Relaxed structures from a DFT study of Cd on As's site in As2Te3 (C2/m)

They can include metastable forms and reference structures, such as a clean host or a free molecule. Learned potentials proposed many of the starting structures, and made any amorphous part.

A periodic cell (As19CdTe30, charge -1), relaxed in r2SCAN+rVV10:
50
Lattice="-0.8559 0 9.9521 7.3066 -10.0542 0.0239 7.3066 10.0542 0.0239" pbc="T T T"
Te 5.397 -5.981 0.343
Te 5.339 -2.014 0.339
Te 5.341 2.019 0.338
Te 5.399 5.989 0.34
Te 12.787 0.003 0.374
As 10.151 -4.045 1.372
As 10.148 4.053 1.374
As 2.872 -1.959 1.527
As 10.275 0.003 1.473
As 2.867 1.967 1.52
Te 7.511 -3.923 2.764
Te 7.637 0.002 2.753
Te 7.507 3.927 2.759
Te 7.43 -7.976 2.904
Te 7.433 7.983 2.901
Te 3.961 0.005 3.209
Te 3.647 -4.035 3.401
Te 11.102 -2.012 3.357
Te 11.097 2.016 3.36
Te 3.65 4.039 3.398
As 8.442 5.949 4.248
As 8.447 -5.947 4.251
As 8.641 -1.992 4.253
As 8.637 1.995 4.25
Cd 1.412 0.002 4.449
As 5.121 2.012 5.65
As 5.126 -2.007 5.651
As 5.267 -6.025 5.757
As 12.543 0.006 5.786
As 5.261 6.032 5.751
Te 10.094 -3.977 6.587
Te 2.63 -2.002 6.561
Te 2.626 2.006 6.562
Te 10.097 3.981 6.587
Te 10.084 0.003 6.652
Te 6.184 0.002 7.084
Te 6.289 -8.048 7.249
Te 6.226 -3.944 7.176
Te 6.224 3.951 7.171
Te 6.287 8.053 7.242
As 3.54 -4.019 8.588
As 10.904 -1.996 8.601
As 3.488 0.001 8.569
As 10.902 2.005 8.603
As 3.544 4.021 8.588
Te 8.357 -6.029 9.647
Te 8.393 -1.983 9.633
Te 8.391 1.99 9.634
Te 8.352 6.032 9.649
Te 1.024 -0.001 9.666

A periodic cell (As19CdTe30, charge -1), relaxed in r2SCAN+rVV10:
50
Lattice="-0.8559 0 9.9521 7.3066 -10.0542 0.0239 7.3066 10.0542 0.0239" pbc="T T T"
Te 5.397 -6.088 0.379
Te 5.476 -2.138 0.396
Te 5.476 2.142 0.401
Te 5.398 6.095 0.384
Te 12.679 0.001 0.492
As 2.911 -2.021 1.393
As 10.114 0.002 1.423
As 2.909 2.022 1.393
As 10.136 3.957 1.449
As 10.136 -3.955 1.453
Te 7.378 0.002 2.603
Te 7.511 -4.111 2.794
Te 7.513 4.114 2.797
Te 7.623 -8.024 2.97
Te 7.625 8.022 2.968
Te 3.818 -4.1 3.414
Te 10.856 -1.973 3.412
Te 3.853 0 3.377
Te 10.861 1.972 3.408
Te 3.817 4.099 3.415
As 8.342 -1.995 4.157
As 8.348 1.996 4.157
As 1.416 -0.002 4.372
As 8.72 -6.09 4.466
As 8.722 6.088 4.466
As 5.069 -2.08 5.464
As 5.066 2.087 5.465
As 5.242 -6.055 5.736
As 5.241 6.056 5.74
As 12.684 -0.002 5.883
Te 2.663 -2.065 6.536
Te 2.66 2.066 6.538
Te 10.182 -0.002 6.603
Te 10.091 -3.949 6.66
Te 10.093 3.949 6.658
Te 6.136 0.002 6.878
Te 6.236 -3.994 7.078
Te 6.236 3.993 7.08
Te 6.312 -8.024 7.329
Te 6.315 8.02 7.329
As 3.637 -4.119 8.607
As 10.916 -1.968 8.629
Cd 3.796 0.004 8.616
As 10.918 1.967 8.626
As 3.638 4.125 8.613
Te 8.359 -2.016 9.602
Te 8.359 2.015 9.601
Te 8.397 6.032 9.646
Te 8.398 -6.032 9.65
Te 1.071 -0.003 9.755

A periodic cell (As19CdTe30, charge +1), relaxed in r2SCAN+rVV10:
50
Lattice="-0.8559 0 9.9521 7.3066 -10.0542 0.0239 7.3066 10.0542 0.0239" pbc="T T T"
Te 5.328 -6.092 0.343
Te 5.348 6.12 0.408
Te 12.714 0.03 0.48
Te 5.62 -2.36 0.647
Te 5.628 2.298 0.575
As 10.081 -3.869 1.363
As 3.055 1.981 1.414
As 10.057 3.956 1.435
As 2.942 -2.081 1.51
As 10.184 0.042 1.461
Te 7.242 -3.769 2.584
Te 7.393 0.149 2.646
Te 7.494 4.111 2.839
Te 7.587 8.005 2.835
Te 7.656 -8.057 2.895
Te 3.801 -0.04 3.369
Te 10.942 1.999 3.413
Te 3.689 -4.115 3.455
Te 10.818 -2.014 3.457
Te 3.894 4.029 3.468
As 8.288 -1.875 4.14
As 8.422 2.05 4.23
As 1.336 -0.073 4.305
As 8.591 6.156 4.495
As 8.81 -6.365 4.569
As 5.06 2.178 5.436
As 4.941 -2.173 5.468
As 5.25 -6.095 5.706
As 5.222 6.048 5.707
As 12.646 0.015 5.803
Te 2.545 2.075 6.436
Te 2.518 -2.05 6.496
Te 10.137 -0.018 6.587
Te 10.088 -3.974 6.706
Te 10.067 3.952 6.67
Te 6.083 -0.062 6.842
Te 6.169 -4.028 7.061
Te 6.22 3.991 7.067
Te 6.286 -8.044 7.293
Te 6.3 8.059 7.263
As 3.483 -4.25 8.522
As 10.957 -1.926 8.597
As 10.891 1.944 8.63
As 3.586 4.233 8.609
Cd 4.324 0.074 8.936
Te 8.403 -1.963 9.584
Te 1.571 -0.072 9.564
Te 8.346 1.942 9.611
Te 8.407 -6.038 9.651
Te 8.329 5.988 9.673

A periodic cell (As19CdTe30, charge +3), relaxed in r2SCAN+rVV10:
50
Lattice="-0.8559 0 9.9521 7.3066 -10.0542 0.0239 7.3066 10.0542 0.0239" pbc="T T T"
Te 5.322 -6.109 0.346
Te 5.326 6.105 0.343
Te 12.766 0.001 0.417
Te 5.708 -2.458 0.775
Te 5.709 2.47 0.787
As 10.075 -3.873 1.373
As 10.071 3.877 1.379
As 2.997 -2.056 1.495
As 10.268 0 1.472
As 2.995 2.066 1.5
Te 7.318 -3.784 2.73
Te 7.319 3.796 2.747
Te 7.646 -8.032 2.771
Te 7.516 0.003 2.793
Te 7.643 8.03 2.77
Te 3.77 -0.001 3.349
Te 11.014 -2.031 3.399
Te 11.021 2.028 3.399
Te 3.733 -4.045 3.476
Te 3.725 4.047 3.472
As 1.294 -0.004 4.242
As 8.519 -1.931 4.273
As 8.525 1.932 4.277
As 8.668 -6.356 4.578
As 8.67 6.349 4.569
As 4.942 -2.172 5.457
As 4.947 2.167 5.452
As 5.173 -6.056 5.646
As 5.179 6.061 5.647
As 12.571 0.005 5.713
Te 2.388 -2.052 6.44
Te 2.398 2.041 6.439
Te 10.069 -0.004 6.559
Te 10.024 -3.991 6.696
Te 10.021 3.988 6.698
Te 6.01 0 6.862
Te 6.154 -3.996 7.01
Te 6.156 3.998 7.006
Te 6.246 -8.045 7.182
Te 6.252 8.05 7.179
As 3.471 4.288 8.546
As 3.47 -4.291 8.55
As 10.944 -1.928 8.594
As 10.941 1.928 8.593
Cd 4.543 0.012 9.191
Te 1.743 -0.006 9.499
Te 8.408 -1.914 9.604
Te 8.407 1.913 9.61
Te 8.34 -5.978 9.676
Te 8.337 5.975 9.677

A periodic cell (As19CdTe30, charge +1), relaxed in r2SCAN+rVV10:
50
Lattice="-0.8559 0 9.9521 7.3066 -10.0542 0.0239 7.3066 10.0542 0.0239" pbc="T T T"
Te 5.276 6.118 0.324
Te 5.258 -6.127 0.4
Te 5.545 -2.292 0.548
Te 12.631 -0.021 0.483
Te 5.525 2.305 0.56
As 9.965 3.862 1.301
As 10.021 -3.946 1.437
As 10.089 -0.036 1.436
As 2.989 -1.987 1.452
As 2.849 2.098 1.462
Te 7.117 3.776 2.46
Te 7.265 -0.17 2.554
Te 7.52 -7.998 2.833
Te 7.425 -4.127 2.802
Te 7.591 8.069 2.895
Te 3.809 -4.046 3.432
Te 10.824 -1.976 3.403
Te 3.741 0.024 3.355
Te 3.638 4.121 3.438
Te 10.633 2.02 3.468
As 8.093 1.889 4.063
As 8.292 -2.039 4.178
As 1.28 0.09 4.301
As 8.541 -6.141 4.474
As 8.735 6.354 4.551
As 4.988 -2.183 5.372
As 4.917 2.18 5.469
As 5.237 -6.08 5.722
As 5.21 6.107 5.705
As 12.661 0.002 5.816
Te 2.491 -2.081 6.412
Te 2.49 2.064 6.47
Te 10.021 -3.935 6.65
Te 10.141 0.028 6.553
Te 10.081 3.957 6.661
Te 5.998 0.035 6.827
Te 6.168 -3.986 7.04
Te 6.126 4.046 7.065
Te 6.288 -8.055 7.313
Te 6.252 8.044 7.309
As 3.445 4.261 8.518
As 3.515 -4.242 8.583
As 10.815 -1.919 8.591
As 10.904 1.918 8.592
Cd 4.133 -0.142 8.826
Te 8.338 1.942 9.517
Te 8.285 -1.954 9.581
Te 1.431 0.061 9.589
Te 8.324 6.035 9.607
Te 8.281 -5.982 9.662

A periodic cell (As19CdTe30, charge -1), relaxed in r2SCAN+rVV10:
50
Lattice="-0.8559 0 9.9521 7.3066 -10.0542 0.0239 7.3066 10.0542 0.0239" pbc="T T T"
Te 5.372 -6.098 0.345
Te 5.42 -2.116 0.385
Te 5.415 2.098 0.385
Te 5.372 6.08 0.353
Te 12.621 -0.008 0.456
As 10.143 -4.015 1.438
As 2.861 -2.021 1.433
As 10.088 -0.011 1.379
As 2.855 1.996 1.424
As 10.144 3.992 1.433
Te 7.333 -0.014 2.593
Te 7.46 -4.1 2.739
Te 7.459 4.08 2.736
Te 7.562 -8.033 2.932
Te 7.562 8.01 2.928
Te 3.73 -4.116 3.388
Te 10.836 -1.991 3.387
Te 3.761 -0.012 3.371
Te 10.838 1.965 3.388
Te 3.728 4.092 3.386
As 8.335 -2 4.135
As 8.336 1.976 4.129
As 1.317 -0.012 4.344
As 8.613 -6.035 4.387
As 8.612 6.01 4.386
As 5.137 -2.074 5.554
As 5.139 2.057 5.562
As 5.279 -6.061 5.775
As 12.659 -0.012 5.85
As 5.277 6.043 5.772
Te 2.698 -2.07 6.523
Te 2.696 2.052 6.522
Te 10.108 -3.974 6.62
Te 10.157 -0.013 6.569
Te 10.111 3.955 6.618
Te 6.168 -0.012 6.966
Te 6.251 -3.995 7.164
Te 6.247 3.979 7.166
Te 6.315 -8.049 7.316
Te 6.316 8.025 7.315
As 3.594 -4.085 8.588
As 10.857 -1.996 8.589
Cd 3.581 -0.011 8.574
As 10.86 1.972 8.586
As 3.592 4.068 8.594
Te 8.357 -6.056 9.629
Te 8.325 -2.027 9.572
Te 8.328 2.003 9.572
Te 8.362 6.032 9.626
Te 0.925 -0.017 9.812

A periodic cell (As39CdTe60, charge +1), relaxed in r2SCAN+rVV10:
100
Lattice="-14.6132 0 -0.0479 -6.4507 10.0542 -9.9761 -6.4507 -10.0542 -9.9761" pbc="T T T"
Te -14.795 0.003 -19.605
As -17.338 -0.016 -18.529
Te -19.931 -0.015 -17.083
Te -12.592 -2.06 -17.022
Te -12.595 1.946 -16.971
Te -23.665 -0.014 -16.695
Te -16.389 -1.999 -16.628
Te -16.418 1.992 -16.621
As -18.817 -2.018 -15.558
As -18.862 2 -15.588
As -11.467 -4.008 -15.498
As -11.439 -0.136 -15.493
As -11.41 3.731 -15.372
As -22.451 2.157 -14.639
As -22.38 -2.064 -14.539
As -15.062 -4.04 -14.381
As -15.051 4.018 -14.353
As -14.998 0.005 -14.345
Te -10.299 2.074 -13.519
Te -17.508 -3.992 -13.369
Te -10.174 -1.984 -13.427
Te -17.465 0.007 -13.361
Te -10.199 -6.003 -13.276
Te -17.502 3.991 -13.337
Te -10.241 6.08 -13.293
Te -21.368 0.041 -13.038
Te -21.329 4.061 -13.008
Te -14.018 -6.031 -12.853
Te -21.285 -4.021 -12.947
Te -14.011 6.032 -12.862
Te -13.962 -2.008 -12.833
Te -13.94 2.013 -12.821
As -16.574 -1.985 -11.463
As -9.334 -8.131 -11.39
As -16.649 -6.041 -11.411
As -16.581 2.045 -11.397
As -9.284 4.171 -11.358
As -16.605 6.025 -11.423
As -9.335 8.063 -11.395
As -9.293 -4.19 -11.347
Cd -9.059 0.069 -11.299
Te -19.201 -6.041 -10.39
Te -19.142 -1.944 -10.446
Te -19.128 2.043 -10.384
Te -19.159 6.019 -10.357
Te -11.874 -8.071 -10.311
Te -11.823 -4.028 -10.276
Te -11.813 4.012 -10.291
Te -11.866 8.031 -10.298
Te -11.713 -0.048 -10.237
Te -15.678 -8.042 -9.698
Te -15.635 4.035 -9.666
Te -8.335 6.086 -9.674
Te -15.65 8.047 -9.704
Te -8.359 -6.113 -9.644
Te -15.735 -4.015 -9.648
Te -15.634 0.005 -9.647
Te -8.251 2.183 -9.549
Te -8.149 -2.207 -9.343
As -18.303 -3.931 -8.729
As -18.224 -8.072 -8.605
As -10.921 -6.103 -8.563
As -18.154 0.044 -8.64
As -10.814 2.022 -8.565
As -18.194 4.033 -8.611
As -18.193 8.02 -8.628
As -10.893 6.061 -8.542
As -10.852 -2.074 -8.433
Te -6.546 -3.681 -7.443
Te -6.297 0.192 -7.245
Te -13.505 -6.064 -7.134
Te -13.471 -2.023 -7.107
Te -13.463 2.014 -7.106
Te -6.173 4.101 -7.105
Te -13.442 6.038 -7.118
Te -17.438 -1.994 -6.683
Te -17.214 6.018 -6.671
Te -17.247 -6.015 -6.647
Te -9.952 -0.006 -6.557
Te -17.307 2.02 -6.647
Te -9.937 4.043 -6.59
Te -10.033 -4.087 -6.521
As -5.352 -1.875 -5.814
As -5.177 2.063 -5.653
As -12.412 0.011 -5.571
As -12.385 4.008 -5.583
As -12.485 -4.05 -5.55
As -15.975 -3.96 -4.436
As -8.695 -2.023 -4.422
As -16 0 -4.441
As -8.673 2.014 -4.409
As -15.926 4.004 -4.427
Te -11.127 -2.035 -3.366
Te -3.828 -0.003 -3.357
Te -11.119 2.019 -3.384
Te -14.887 -1.975 -2.911
Te -7.605 -0.011 -2.899
Te -14.887 1.97 -2.922
As -10.174 -0.011 -1.445
Te -12.722 -0.011 -0.34

A periodic cell (As39CdTe60, charge +3), relaxed in r2SCAN+rVV10:
100
Lattice="-14.6132 0 -0.0479 -6.4507 10.0542 -9.9761 -6.4507 -10.0542 -9.9761" pbc="T T T"
Te -14.838 0.005 -19.587
As -17.387 0.01 -18.499
Te -19.97 0.007 -17.061
Te -12.647 2.028 -17.055
Te -12.648 -2.025 -17.046
Te -23.734 0.003 -16.762
Te -16.441 -1.971 -16.604
Te -16.442 1.988 -16.614
As -11.551 0.006 -15.635
As -18.88 2.018 -15.562
As -18.879 -1.994 -15.55
As -11.419 -3.75 -15.387
As -11.411 3.754 -15.399
As -22.513 -2.19 -14.672
As -22.505 2.166 -14.633
As -15.045 -4.011 -14.34
As -14.99 0.003 -14.338
As -15.042 4.016 -14.332
Te -10.365 -2.026 -13.567
Te -10.373 2.037 -13.564
Te -17.507 -3.975 -13.348
Te -17.454 0.007 -13.343
Te -17.506 3.98 -13.348
Te -10.244 -6.006 -13.238
Te -10.236 6 -13.229
Te -21.346 -4.023 -13.025
Te -21.478 0.017 -13.043
Te -21.339 4.013 -13.002
Te -14.029 -6.021 -12.835
Te -13.948 -1.998 -12.805
Te -13.948 2.006 -12.802
Te -14.028 6.025 -12.832
As -9.364 -8.116 -11.377
As -16.641 -6.028 -11.427
As -9.345 -4.238 -11.355
As -16.571 -2.003 -11.432
As -16.564 2.003 -11.426
As -16.642 6.026 -11.425
As -9.362 8.113 -11.365
As -9.346 4.24 -11.332
Cd -8.72 0.012 -10.998
Te -19.209 -6.002 -10.413
Te -19.126 -1.966 -10.42
Te -19.123 1.964 -10.414
Te -19.209 5.996 -10.409
Te -11.909 -8.053 -10.295
Te -11.395 0.007 -10.31
Te -11.908 8.055 -10.29
Te -11.833 -4.008 -10.232
Te -11.835 4.021 -10.216
Te -15.691 -8.046 -9.711
Te -8.386 -6.112 -9.658
Te -15.691 8.046 -9.707
Te -15.711 -4.028 -9.65
Te -15.603 0 -9.643
Te -15.712 4.034 -9.646
Te -8.385 6.12 -9.641
Te -8.077 -2.314 -9.221
Te -8.075 2.326 -9.205
As -18.232 -8.052 -8.662
As -18.275 -3.981 -8.719
As -18.281 3.963 -8.723
As -18.235 8.057 -8.662
As -18.111 -0.01 -8.613
As -10.956 -6.112 -8.542
As -10.958 6.128 -8.526
As -10.779 -2.107 -8.379
As -10.791 2.111 -8.378
Te -6.475 -3.792 -7.327
Te -6.465 3.791 -7.306
Te -6.279 0 -7.191
Te -13.514 -6.057 -7.123
Te -13.444 -2 -7.119
Te -13.443 2.016 -7.11
Te -13.51 6.072 -7.109
Te -17.239 -6.033 -6.671
Te -17.368 -2.027 -6.643
Te -17.36 2.016 -6.637
Te -17.233 6.034 -6.642
Te -10.043 -4.101 -6.503
Te -9.955 0 -6.491
Te -10.038 4.107 -6.492
As -5.263 -1.978 -5.722
As -5.252 1.961 -5.708
As -12.499 -4.035 -5.54
As -12.424 0.002 -5.53
As -12.493 4.046 -5.528
As -16.051 -0.008 -4.457
As -15.968 -3.983 -4.413
As -8.701 -2.025 -4.407
As -8.701 2.029 -4.404
As -15.977 3.961 -4.429
Te -11.144 -2.037 -3.366
Te -3.877 -0.005 -3.356
Te -11.146 2.035 -3.362
Te -14.92 -1.975 -2.914
Te -7.633 -0.001 -2.896
Te -14.925 1.962 -2.918
As -10.189 -0.004 -1.462
Te -12.751 -0.006 -0.373

A periodic cell (As19CdTe30, charge -1), relaxed in r2SCAN+rVV10:
50
Lattice="-0.8559 0 9.9521 7.3066 -10.0542 0.0239 7.3066 10.0542 0.0239" pbc="T T T"
Te 5.378 -6.089 0.372
Te 5.435 -2.114 0.42
Te 5.434 2.109 0.427
Te 5.379 6.079 0.377
Te 12.639 -0.005 0.452
As 2.871 -2.003 1.446
As 10.111 -0.009 1.391
As 2.871 1.993 1.444
As 10.155 -4.03 1.453
As 10.155 4.009 1.457
Te 7.353 -0.003 2.641
Te 7.462 -4.103 2.747
Te 7.47 4.089 2.764
Te 7.547 -8.027 2.901
Te 7.553 8.014 2.91
Te 3.73 -4.082 3.393
Te 10.852 -1.996 3.4
Te 3.755 -0.001 3.396
Te 10.863 1.979 3.397
Te 3.722 4.072 3.391
As 8.363 -2.008 4.15
As 8.375 1.991 4.157
As 1.298 -0.004 4.323
As 8.597 -6.029 4.365
As 8.61 6.019 4.38
As 5.187 -2.068 5.615
As 5.193 2.058 5.623
As 5.297 -6.049 5.796
As 12.659 -0.007 5.845
As 5.308 6.038 5.8
Te 10.138 -3.977 6.622
Te 2.743 -2.055 6.557
Te 10.158 -0.009 6.568
Te 2.743 2.049 6.559
Te 10.127 3.965 6.623
Te 6.225 -0.008 7.013
Te 6.284 -3.991 7.209
Te 6.293 3.98 7.218
Te 6.315 -8.049 7.314
Te 6.325 8.036 7.314
As 3.608 -4.077 8.616
As 10.867 -2.003 8.591
Cd 3.592 -0.001 8.616
As 10.861 1.985 8.587
As 3.609 4.062 8.611
Te 8.375 -6.053 9.639
Te 8.339 -2.025 9.583
Te 8.336 2.012 9.589
Te 8.375 6.035 9.647
Te 0.911 -0.005 9.836

A periodic cell (As19CdTe30, charge -1), relaxed in r2SCAN+rVV10:
50
Lattice="-0.8559 0 9.9521 7.3066 -10.0542 0.0239 7.3066 10.0542 0.0239" pbc="T T T"
Te 5.378 6.119 0.347
Te 5.381 -6.068 0.36
Te 5.465 -2.106 0.411
Te 5.441 2.149 0.375
Te 12.632 0.022 0.473
As 10.152 -3.974 1.447
As 2.907 -2 1.44
As 10.094 0.028 1.386
As 2.882 2.017 1.411
As 10.149 4.028 1.427
Te 7.326 0.025 2.556
Te 7.477 -4.083 2.743
Te 7.457 4.133 2.717
Te 7.587 -8.005 2.934
Te 7.579 8.048 2.917
Te 3.742 -4.086 3.393
Te 10.828 -1.943 3.392
Te 3.79 0.015 3.373
Te 10.81 2.009 3.395
Te 3.769 4.135 3.397
As 8.32 -1.963 4.119
As 8.304 2.016 4.11
As 1.342 0.02 4.34
As 8.653 -6.025 4.403
As 8.619 6.056 4.38
As 5.163 -2.055 5.547
As 5.13 2.105 5.537
As 5.358 -6.043 5.804
As 5.281 6.083 5.758
As 12.7 0.028 5.867
Te 2.73 -2.04 6.531
Te 2.703 2.079 6.526
Te 10.112 -3.925 6.62
Te 10.193 0.038 6.565
Te 10.178 3.99 6.613
Te 6.193 0.024 6.931
Te 6.256 4.023 7.14
Te 6.295 -3.959 7.182
Te 6.329 8.053 7.324
Te 6.362 -8.03 7.361
As 3.617 -4.067 8.573
As 10.867 -1.952 8.59
Cd 3.686 0.003 8.587
As 10.889 2.002 8.603
As 3.601 4.119 8.576
Te 8.375 -6.019 9.636
Te 8.34 -1.985 9.579
Te 8.35 2.045 9.564
Te 8.39 6.068 9.613
Te 0.995 0.018 9.795

A periodic cell (As39CdTe60, charge -1), relaxed in r2SCAN+rVV10:
100
Lattice="-14.6132 0 -0.0479 -6.4507 10.0542 -9.9761 -6.4507 -10.0542 -9.9761" pbc="T T T"
Te -14.804 0.003 -19.656
As -17.345 0.021 -18.6
Te -19.949 0.017 -17.146
Te -12.615 -2.003 -17.043
Te -12.614 2.023 -17.04
Te -16.432 -1.995 -16.665
Te -23.697 -0.001 -16.676
Te -16.427 2.003 -16.665
As -18.864 -1.983 -15.629
As -18.861 2.022 -15.633
As -11.517 -4.005 -15.538
As -11.487 0.009 -15.515
As -11.517 4.032 -15.542
As -22.394 -2.052 -14.528
As -22.395 2.039 -14.535
As -15.119 -4.034 -14.405
As -15.047 -0.012 -14.354
As -15.102 4.009 -14.399
Te -10.237 -6.043 -13.368
Te -17.547 -3.998 -13.366
Te -10.194 -2.026 -13.442
Te -17.511 0.001 -13.391
Te -10.195 2.032 -13.441
Te -17.532 4.005 -13.368
Te -10.232 6.05 -13.361
Te -21.294 -0.004 -13.059
Te -14.032 -6.03 -12.894
Te -21.318 -4.033 -12.941
Te -14.008 -2.022 -12.853
Te -14.001 2 -12.853
Te -21.305 4.017 -12.947
Te -14.025 6.015 -12.893
As -9.337 -8.055 -11.425
As -16.644 -6.026 -11.427
As -9.282 -4.035 -11.365
As -16.643 -2.015 -11.429
Cd -9.238 0 -11.389
As -16.638 1.994 -11.427
As -9.278 4.024 -11.357
As -16.638 6 -11.424
As -9.338 8.037 -11.42
Te -19.182 -6.04 -10.36
Te -19.193 -1.991 -10.386
Te -19.187 2.007 -10.383
Te -19.178 6.037 -10.361
Te -11.87 -8.032 -10.345
Te -11.852 -3.999 -10.332
Te -11.842 4.006 -10.334
Te -11.868 8.04 -10.341
Te -11.946 0.011 -10.231
Te -15.672 -8.037 -9.71
Te -8.354 -6.058 -9.693
Te -15.685 -4.011 -9.693
Te -15.69 -0.002 -9.669
Te -15.676 4.01 -9.691
Te -8.35 6.064 -9.686
Te -15.67 8.038 -9.707
Te -8.331 -2.115 -9.613
Te -8.327 2.114 -9.614
As -18.22 -8.02 -8.61
As -10.894 -6.014 -8.592
As -18.244 -3.98 -8.624
As -10.902 -1.978 -8.611
As -18.224 0.019 -8.633
As -10.896 2.006 -8.606
As -18.24 4.01 -8.619
As -10.894 6.048 -8.587
As -18.22 8.04 -8.612
Te -13.489 -6.02 -7.154
Te -13.482 6.048 -7.151
Te -6.206 -4.025 -7.102
Te -13.491 -2.011 -7.115
Te -6.235 0.011 -7.126
Te -13.483 2.035 -7.115
Te -6.194 4.047 -7.105
Te -17.265 -6.001 -6.703
Te -17.323 -2.005 -6.708
Te -9.948 0 -6.654
Te -17.314 2.004 -6.708
Te -17.269 6.004 -6.704
Te -9.979 -4.036 -6.631
Te -9.97 4.05 -6.624
As -12.411 -4.014 -5.609
As -5.147 -2.001 -5.626
As -12.386 0.013 -5.622
As -5.137 2.029 -5.62
As -12.401 4.041 -5.607
As -15.951 -4.023 -4.434
As -8.67 -2.025 -4.428
As -15.951 -0.011 -4.422
As -8.671 2.005 -4.43
As -15.953 4.004 -4.438
Te -11.105 -2.021 -3.402
Te -3.791 0.002 -3.392
Te -11.107 2.02 -3.406
Te -14.88 -2.011 -2.91
Te -7.587 -0.007 -2.915
Te -14.881 1.997 -2.915
As -10.185 -0.012 -1.443
Te -12.725 0.001 -0.352

A periodic cell (As39CdTe60, charge +1), relaxed in r2SCAN+rVV10:
100
Lattice="-14.6132 0 -0.0479 -6.4507 10.0542 -9.9761 -6.4507 -10.0542 -9.9761" pbc="T T T"
Te -14.786 0.004 -19.615
As -17.34 0.039 -18.53
Te -19.918 0.024 -17.088
Te -12.581 -1.943 -16.98
Te -12.581 2.063 -17.042
Te -23.658 0.009 -16.709
Te -16.409 -1.989 -16.623
Te -16.394 2.009 -16.642
As -18.84 -1.98 -15.59
As -18.814 2.039 -15.578
As -11.434 0.138 -15.523
As -11.454 4.012 -15.516
As -11.406 -3.721 -15.373
As -22.461 -2.187 -14.67
As -22.374 2.047 -14.541
As -15.063 -4.029 -14.357
As -15.051 4.021 -14.363
As -14.99 -0.014 -14.338
Te -10.293 -2.069 -13.52
Te -17.456 -0.006 -13.368
Te -10.162 1.975 -13.424
Te -17.499 3.989 -13.374
Te -10.25 -6.081 -13.295
Te -17.501 -3.989 -13.335
Te -10.183 6.004 -13.282
Te -21.367 -0.061 -13.062
Te -21.344 -4.083 -13.035
Te -21.275 4.017 -12.952
Te -14.012 -6.042 -12.873
Te -13.948 -2.017 -12.817
Te -13.961 2 -12.817
Te -14.016 6.026 -12.849
As -16.567 1.967 -11.458
As -9.332 -8.076 -11.396
As -16.597 -6.046 -11.424
As -9.294 -4.178 -11.377
As -16.586 -2.054 -11.407
As -9.288 4.185 -11.351
As -16.639 6.027 -11.411
As -9.328 8.12 -11.386
Cd -9.041 -0.06 -11.305
Te -19.146 1.947 -10.454
Te -19.155 -6.032 -10.361
Te -19.137 -2.057 -10.394
Te -19.198 6.049 -10.387
Te -11.871 -8.036 -10.298
Te -11.821 -3.999 -10.294
Te -11.815 4.033 -10.266
Te -11.87 8.063 -10.306
Te -11.702 0.064 -10.242
Te -15.637 -8.05 -9.711
Te -8.34 -6.084 -9.691
Te -15.631 -4.033 -9.676
Te -15.637 -0.004 -9.654
Te -15.727 4.014 -9.658
Te -8.353 6.116 -9.652
Te -15.662 8.036 -9.71
Te -8.249 -2.179 -9.554
Te -8.147 2.209 -9.349
As -18.17 -0.041 -8.663
As -18.302 3.925 -8.741
As -18.187 -8.018 -8.637
As -10.899 -6.041 -8.562
As -18.188 -4.026 -8.617
As -10.808 -2.004 -8.569
As -10.914 6.114 -8.561
As -18.219 8.072 -8.625
As -10.857 2.082 -8.443
Te -6.545 3.684 -7.453
Te -6.297 -0.197 -7.251
Te -13.443 -6.026 -7.135
Te -6.176 -4.105 -7.111
Te -13.46 -1.996 -7.13
Te -13.456 2.033 -7.114
Te -13.491 6.08 -7.127
Te -17.207 -6.022 -6.685
Te -17.321 -2.023 -6.664
Te -17.456 1.981 -6.7
Te -17.252 6.004 -6.652
Te -9.945 -4.041 -6.617
Te -9.952 0.006 -6.573
Te -10.021 4.087 -6.516
As -5.356 1.877 -5.829
As -5.181 -2.06 -5.666
As -12.389 -3.99 -5.606
As -12.405 -0.002 -5.587
As -12.471 4.066 -5.559
As -15.907 -4.021 -4.423
As -8.665 -2.028 -4.407
As -15.987 -0.027 -4.43
As -8.687 2.009 -4.415
As -15.992 3.935 -4.445
Te -11.102 -2.019 -3.378
Te -3.823 -0.003 -3.371
Te -11.112 2.028 -3.359
Te -14.879 -1.988 -2.913
Te -7.599 -0.003 -2.898
Te -14.892 1.958 -2.917
As -10.159 0 -1.445
Te -12.715 0.007 -0.345

A periodic cell (As19CdTe30, charge +1), relaxed in r2SCAN+rVV10:
50
Lattice="-0.8559 0 9.9521 7.3066 -10.0542 0.0239 7.3066 10.0542 0.0239" pbc="T T T"
Te 5.443 -5.973 0.378
Te 5.449 5.97 0.386
Te 5.341 -1.455 0.452
Te 5.346 1.456 0.456
Te 12.696 -0.001 0.582
As 2.738 1.902 1.443
As 10.24 -4.013 1.476
As 2.738 -1.898 1.452
As 10.15 -0.001 1.469
As 10.237 4.013 1.465
Te 7.495 -3.972 2.656
Te 7.494 3.966 2.655
Te 7.389 -7.945 2.799
Te 7.41 -0.004 2.804
Te 7.39 7.943 2.802
Te 3.709 -4.028 3.282
Te 3.704 4.018 3.282
Te 10.949 -2.046 3.543
Te 3.397 -0.002 3.466
Te 10.951 2.037 3.542
As 8.541 -5.988 4.233
As 8.424 -2.024 4.24
As 8.426 2.018 4.238
As 8.543 5.978 4.23
As 0.922 -0.001 4.265
As 5.245 -2.093 5.568
As 5.255 2.088 5.581
As 5.482 -6.029 5.798
As 5.495 6.02 5.809
As 12.809 -0.001 5.867
Te 2.7 -2.183 6.371
Te 2.705 2.176 6.372
Te 10.279 -4.024 6.675
Te 10.317 -0.006 6.662
Te 10.273 4.011 6.674
Te 6.091 -0.006 7.036
Te 6.37 -3.93 7.191
Te 6.384 3.925 7.208
Te 6.487 -8.008 7.314
Te 6.492 8.002 7.318
Cd 3.016 -0.003 8.16
As 3.527 -4.153 8.477
As 3.538 4.154 8.492
As 11.021 -1.96 8.686
As 11.022 1.952 8.689
Te 8.373 -5.961 9.609
Te 8.484 -1.958 9.626
Te 8.481 1.944 9.628
Te 8.366 5.952 9.605
Te 0.684 -0.004 9.784
